{"compound": "Ba4Fe2Se4I5", "space_group": "I4/m", "method": "DFT-r2SCAN", "highest zone-centre vibrational wavenumber excluding the longitudinal-optical (LO) shift [cm⁻¹]": 321, "strongest IR peak intensity normalized to the sum of all IR intensities [%]": 17, "integrated intensity of the strongest infrared band [km/mol per formula unit]": 256, "total integrated infrared absorption intensity per unit volume [km/mol per Å³]": 2.79}
{"compound": "SrCa(O2)2", "space_group": "No. 5", "method": "DFT-r2SCAN", "highest zone-centre vibrational wavenumber excluding the longitudinal-optical (LO) shift [cm⁻¹]": 885, "Raman efficiency of the most intense line between 120 and 400 cm⁻¹ [10⁻⁹ per cm and steradian]": 38.7, "peak area of the strongest Raman mode in the 120–400 cm⁻¹ region normalized to the area of the entire spectrum [%]": 5, "combined scattering efficiency of all Raman peaks from 120 to 400 cm⁻¹ (longitudinal optical phonons omitted) [10⁻⁹ per cm and steradian]": 169.6}
{"compound": "wolframite-type ScNbO4", "space_group": "P2/c", "method": "DFT-r2SCAN", "highest zone-centre vibrational wavenumber excluding the longitudinal-optical (LO) shift [cm⁻¹]": 821, "position of the strongest Raman peak between 120 and 400 cm⁻¹ [cm⁻¹]": 361, "Raman efficiency of the most intense line between 120 and 400 cm⁻¹ [10⁻⁹ per cm and steradian]": 189.6, "peak area of the strongest Raman mode in the 120–400 cm⁻¹ region normalized to the area of the entire spectrum [%]": 11, "combined scattering efficiency of all Raman peaks from 120 to 400 cm⁻¹ (longitudinal optical phonons omitted) [10⁻⁹ per cm and steradian]": 680.9}
{"compound": "As4Se3 (tetraarsenic triselenide)", "space_group": "No. 62", "method": "r²SCAN+D4", "highest zone-centre vibrational wavenumber excluding the longitudinal-optical (LO) shift [cm⁻¹]": 279, "strongest IR peak intensity normalized to the sum of all IR intensities [%]": 20, "integrated intensity of the strongest infrared band [km/mol per formula unit]": 41, "total integrated infrared absorption intensity per unit volume [km/mol per Å³]": 1.03}
{"compound": "YRh3", "space_group": "P63/mmc", "method": "DFT-r2SCAN", "highest zone-centre vibrational wavenumber excluding the longitudinal-optical (LO) shift [cm⁻¹]": 289, "min. optical phonon freq. [cm⁻¹]": 34, "frequency of Y vibrating in phase with its periodic images [cm⁻¹]": 136.4}
{"compound": "Lu2O2(O2)", "space_group": "No. 12", "method": "DFT-r2SCAN", "highest zone-centre vibrational wavenumber excluding the longitudinal-optical (LO) shift [cm⁻¹]": 914, "position of the strongest Raman peak between 120 and 400 cm⁻¹ [cm⁻¹]": 385, "Raman efficiency of the most intense line between 120 and 400 cm⁻¹ [10⁻⁹ per cm and steradian]": 135.9, "peak area of the strongest Raman mode in the 120–400 cm⁻¹ region normalized to the area of the entire spectrum [%]": 14, "combined scattering efficiency of all Raman peaks from 120 to 400 cm⁻¹ (longitudinal optical phonons omitted) [10⁻⁹ per cm and steradian]": 212.4}
{"compound": "BaAu4Al4", "space_group": "No. 87", "method": "DFT-r2SCAN", "highest zone-centre vibrational wavenumber excluding the longitudinal-optical (LO) shift [cm⁻¹]": 370, "min. optical phonon freq. [cm⁻¹]": 21, "frequency of Ba vibrating in phase with its periodic images [cm⁻¹]": 71}
{"compound": "Ca2Cu6As5", "space_group": "No. 139", "method": "DFT-r2SCAN", "highest zone-centre vibrational wavenumber excluding the longitudinal-optical (LO) shift [cm⁻¹]": 225, "min. optical phonon freq. [cm⁻¹]": -47}
{"compound": "Lu3Mg2CrS8", "space_group": "No. 166", "method": "DFT-r2SCAN", "highest zone-centre vibrational wavenumber excluding the longitudinal-optical (LO) shift [cm⁻¹]": 378, "strongest IR peak intensity normalized to the sum of all IR intensities [%]": 33, "integrated intensity of the strongest infrared band [km/mol per formula unit]": 1920, "total integrated infrared absorption intensity per unit volume [km/mol per Å³]": 18.92, "frequency of the most intense IR-active mode [cm⁻¹]": 210}
{"compound": "LaMg3Si8", "space_group": "P-4m2", "method": "DFT-r2SCAN", "highest zone-centre vibrational wavenumber excluding the longitudinal-optical (LO) shift [cm⁻¹]": 525, "hydrostatic bulk modulus [GPa]": 64}
{"compound": "Ni2Mn3O8", "space_group": "No. 12", "method": "r²SCAN+U", "highest zone-centre vibrational wavenumber excluding the longitudinal-optical (LO) shift [cm⁻¹]": 717, "strongest IR peak intensity normalized to the sum of all IR intensities [%]": 19, "integrated intensity of the strongest infrared band [km/mol per formula unit]": 2023, "total integrated infrared absorption intensity per unit volume [km/mol per Å³]": 81.31, "frequency of the most intense IR-active mode [cm⁻¹]": 472}
{"compound": "CaPtSi3", "space_group": "No. 107", "method": "DFT-r2SCAN", "highest zone-centre vibrational wavenumber excluding the longitudinal-optical (LO) shift [cm⁻¹]": 396, "min. optical phonon freq. [cm⁻¹]": 127, "frequency of Ca vibrating in phase with its periodic images [cm⁻¹]": 163.1}
{"compound": "ZrVO4", "space_group": "P2/c", "method": "DFT-r2SCAN", "highest zone-centre vibrational wavenumber excluding the longitudinal-optical (LO) shift [cm⁻¹]": 781, "strongest IR peak intensity normalized to the sum of all IR intensities [%]": 17, "integrated intensity of the strongest infrared band [km/mol per formula unit]": 1465, "total integrated infrared absorption intensity per unit volume [km/mol per Å³]": 138.13}
{"compound": "LiAl2NbO6", "space_group": "R3", "method": "DFT-r2SCAN", "highest zone-centre vibrational wavenumber excluding the longitudinal-optical (LO) shift [cm⁻¹]": 826, "position of the strongest Raman peak between 700 and 1400 cm⁻¹ [cm⁻¹]": 826, "Raman efficiency of the most intense line between 700 and 1400 cm⁻¹ [10⁻⁹ per cm and steradian]": 95.1, "peak area of the strongest Raman mode in the 700–1400 cm⁻¹ region normalized to the area of the entire spectrum [%]": 27, "combined scattering efficiency of all Raman peaks from 700 to 1400 cm⁻¹ (longitudinal optical phonons omitted) [10⁻⁹ per cm and steradian]": 95.1}
{"compound": "Li3SbO4", "space_group": "I-43m", "method": "DFT-r2SCAN", "highest zone-centre vibrational wavenumber excluding the longitudinal-optical (LO) shift [cm⁻¹]": 768, "position of the strongest Raman peak between 700 and 1400 cm⁻¹ [cm⁻¹]": 768, "Raman efficiency of the most intense line between 700 and 1400 cm⁻¹ [10⁻⁹ per cm and steradian]": 236.8, "peak area of the strongest Raman mode in the 700–1400 cm⁻¹ region normalized to the area of the entire spectrum [%]": 46, "combined scattering efficiency of all Raman peaks from 700 to 1400 cm⁻¹ (longitudinal optical phonons omitted) [10⁻⁹ per cm and steradian]": 271.3}
{"compound": "double perovskite Ca2AlNbO6", "method": "DFT-r2SCAN", "highest zone-centre vibrational wavenumber excluding the longitudinal-optical (LO) shift [cm⁻¹]": 831, "position of the strongest Raman peak between 700 and 1400 cm⁻¹ [cm⁻¹]": 831, "Raman efficiency of the most intense line between 700 and 1400 cm⁻¹ [10⁻⁹ per cm and steradian]": 261.8, "peak area of the strongest Raman mode in the 700–1400 cm⁻¹ region normalized to the area of the entire spectrum [%]": 46, "combined scattering efficiency of all Raman peaks from 700 to 1400 cm⁻¹ (longitudinal optical phonons omitted) [10⁻⁹ per cm and steradian]": 262.1}
{"compound": "YZrGa3", "space_group": "No. 63", "method": "DFT-r2SCAN", "highest zone-centre vibrational wavenumber excluding the longitudinal-optical (LO) shift [cm⁻¹]": 295, "min. optical phonon freq. [cm⁻¹]": 62, "frequency of Y vibrating in phase with its periodic images [cm⁻¹]": 130.5}
{"compound": "TiCrC2", "space_group": "No. 194", "method": "DFT-r2SCAN", "highest zone-centre vibrational wavenumber excluding the longitudinal-optical (LO) shift [cm⁻¹]": 693, "min. optical phonon freq. [cm⁻¹]": 159, "root mean square phonon frequency ω_rms [cm⁻¹]": 476}
{"compound": "ferroelectric LN", "space_group": "No. 161", "expt.": "LiNbO3 (R-3): highest zone-centre phonon 738 cm⁻¹ (powder, Raman scattering)", "method": "DFT-r2SCAN", "highest zone-centre vibrational wavenumber excluding the longitudinal-optical (LO) shift [cm⁻¹]": 889, "Raman efficiency of the most intense line between 700 and 1400 cm⁻¹ [10⁻⁹ per cm and steradian]": 0.0, "combined scattering efficiency of all Raman peaks from 700 to 1400 cm⁻¹ (longitudinal optical phonons omitted) [10⁻⁹ per cm and steradian]": 0.0}
{"compound": "Y3CrO6", "space_group": "No. 148", "method": "DFT-r2SCAN", "highest zone-centre vibrational wavenumber excluding the longitudinal-optical (LO) shift [cm⁻¹]": 633, "strongest IR peak intensity normalized to the sum of all IR intensities [%]": 20, "integrated intensity of the strongest infrared band [km/mol per formula unit]": 1664, "total integrated infrared absorption intensity per unit volume [km/mol per Å³]": 62.70}
{"compound": "Ag2MnSiSe4", "space_group": "Pmn21", "method": "DFT-r2SCAN", "highest zone-centre vibrational wavenumber excluding the longitudinal-optical (LO) shift [cm⁻¹]": 420, "strongest IR peak intensity normalized to the sum of all IR intensities [%]": 23, "integrated intensity of the strongest infrared band [km/mol per formula unit]": 368, "total integrated infrared absorption intensity per unit volume [km/mol per Å³]": 8.04, "frequency of the most intense IR-active mode [cm⁻¹]": 382}
{"compound": "baddeleyite-type NbON", "space_group": "P21/c", "method": "r²SCAN+rVV10", "highest zone-centre vibrational wavenumber excluding the longitudinal-optical (LO) shift [cm⁻¹]": 815, "position of the strongest Raman peak between 120 and 400 cm⁻¹ [cm⁻¹]": 190, "Raman efficiency of the most intense line between 120 and 400 cm⁻¹ [10⁻⁹ per cm and steradian]": 1490.2, "peak area of the strongest Raman mode in the 120–400 cm⁻¹ region normalized to the area of the entire spectrum [%]": 16, "combined scattering efficiency of all Raman peaks from 120 to 400 cm⁻¹ (longitudinal optical phonons omitted) [10⁻⁹ per cm and steradian]": 4969.8}
{"compound": "Ti2Be2Ga", "space_group": "No. 65", "method": "DFT-r2SCAN", "highest zone-centre vibrational wavenumber excluding the longitudinal-optical (LO) shift [cm⁻¹]": 654, "min. optical phonon freq. [cm⁻¹]": 169, "root mean square phonon frequency ω_rms [cm⁻¹]": 363}
{"compound": "Na5Cr3F14", "space_group": "No. 14", "method": "r²SCAN+U", "highest zone-centre vibrational wavenumber excluding the longitudinal-optical (LO) shift [cm⁻¹]": 639, "strongest IR peak intensity normalized to the sum of all IR intensities [%]": 17, "integrated intensity of the strongest infrared band [km/mol per formula unit]": 886, "total integrated infrared absorption intensity per unit volume [km/mol per Å³]": 19.68, "frequency of the most intense IR-active mode [cm⁻¹]": 528}